Calculated properties

Compound & Symmetry & Case & Functional & Remark & Result & measured \\
\hline
AlBiFe2O6 & R3 & - & mBJ & - & net spin moment 0.00 μB per atom & - \\
K$_4$HgCS & R3m & +2% biaxial strain in the (0001) plane, other dimensions held & GGA-PBE & doubtful: the gap is so narrow that the bands may be crossed or inverted & calculated minimum direct band gap 0.224 eV & - \\
Ru3Sb & Pm-3m & on the lattice of Ni3Sb & GGA-PBEsol & - & N(E) within ~0.2 eV of E$_F$ 1.127 states/eV per atom; polycrystalline shear modulus in the Voigt-Reuss-Hill approximation 149.5 GPa; VRH-averaged elastic modulus E 411.8 GPa; C$_{11}$ 673.9 GPa; C$_{12}$ 505.5 GPa; C$_{44}$ 219.4 GPa & - \\
Nb$_2$CrN$_3$ & P-6m2 & - & GGA-PBE & - & N(E) within ~0.4 eV of E$_F$ 0.461 states/eV per atom; near-E$_F$ spin polarization 20.33 %; largest single-site spin moment (m$_{max}$) 1.213 Bohr magnetons & - \\
CdZnS2 & R3m & - & r²SCAN & - & V/N 22.4 A^3/atom & - \\
CoGeH$_3$ & Cmcm & - & rev-vdW-DF2 & - & N(E) within ~0.2 eV of E$_F$ 0.424 states/eV per atom & - \\
zinc-blende BeSe & F-43m & +2% uniaxial strain along [110], other dimensions held & GGA-PBEsol & - & mean nearest-neighbour (NN) spacing 2.230 Å; shortest Be nearest-neighbour distance 2.230 Å; maximum first-shell Be–neighbour separation r$_{max}$ 2.247 Å & - \\
PbPd$_2$O$_3$ & Cmmm & - & GGA-PBEsol & - & V/N 14.6 A^3/atom & - \\
cubic GeTiO$_3$ & - & - & LDA & doubtful & electron effective mass 0.58 m_e & - \\
half-Heusler ScAuSn & F-43m & +3% uniaxial strain along [001] & CHGNet 0.3.0+D3(BJ) (machine-learned potential) & - & V/N 22.1 A^3/atom & unstrained ScAuSn (F-43m): volume = 22.04 Å³/atom (diffraction) \\
Rh & Fm-3m & - & PW91 & - & N(E) within ~0.2 eV of E$_F$ 1.366 states/eV per atom; Fermi velocity averaged over the Fermi surface 5.872 10⁵ m/s & - \\
Ga$_3$As$_2$Sb & Imm2 & - & rev-vdW-DF2 & - & V/N 25.9 A^3/atom & - \\